DFT results

- UGe2 (space group Cmmm), (100) plane strained biaxially by +4.5%, remaining dimensions unchanged: SOGGA11 D(E) averaged from about 0.2 eV below to about 0.2 eV above EF 1.786 states/eV per atom, spin polarisation of the electronic states near the Fermi level 61.98 %, maximum atom-resolved spin moment 1.656 Bohr magnetons [experimental value: unstrained UGe2 (orthorhombic, Cmmm): ordered moment = 1.5 μB (single crystal, for U)]